First-principles data

r2SCAN+rVV10 predicts that Mg2Ga2PN5 [Pc, #7] has an enthalpy of formation of -0.98 eV/atom.
DFT-r2SCAN predicts that MoNi4 [I4/m] has a mean atomic volume of 11.3 Å3/atom. Measurements on it find a volume of 11.66 Å³/atom (diffraction).